Calculated properties

Calculations on tantalum disilicide (TaSi2) (Fddd) with r²SCAN yield a V/N of 14.6 Å3/atom. Measurements on TaSi2 (P6422) find a volume of 14.47 Å³/atom (diffraction).

With r²SCAN, we obtain for Fe1 O9 Re1 Sr3 V1 (P-3m1) a lowest principal plasma energy of 1.49 eV, a second-highest principal plasma energy divided by the highest of 1, an integrated solar absorptance A_sol of an optically flat surface of 69 %, a T_vis (daylight, 200 nm thick film) of 24 %, a negative of the ratio of the real to the imaginary part of the permittivity at 555 nm of 0.00 and a R at 555 nm of 13 %.

With r2SCAN+U, we obtain for inverse trirutile Cr2WO6 (P42/mnm) a crystallographic density D_x of 6.81 g/cc and a decomposition energy (negative if stable) of -19 meV/atom. Experimentally, Cr2WO6 (P42/mnm) has a density of 6680 kg/m³, or 6.68 g/cm³.

With phonons alone in r2SCAN, at 300 K, we obtain for C5 Ti4 V1 (I4/m) an electron mean free path λ at room temperature (r2SCAN) of 6.0 nm.

Calculations on Ge13 Y5 (Cmme) with r²SCAN yield a formation energy from the elements of -0.51 eV per atom.

Calculations on Mg1 N5 Ti4 (I4/m) (spin-orbit: if heavy) with isotropic Eliashberg theory in r2SCAN yield an isotropic Eliashberg T_c (r2SCAN, SOC-corrected where applicable) of 2.1 K.

With r2SCAN+U, we obtain for O6 Ta1 V2 (P42/mnm) a maximum local moment m_max of 1.46 μ_B, a net magnetization of 0.37 T and an E(lowest non-FM order) − E(FM) of 5 meV per magnetic atom.

With r²SCAN, we obtain for Ba1 Mg1 O6 Sn2 (C2/m) a magnetization M of 0.00 μ_B/atom.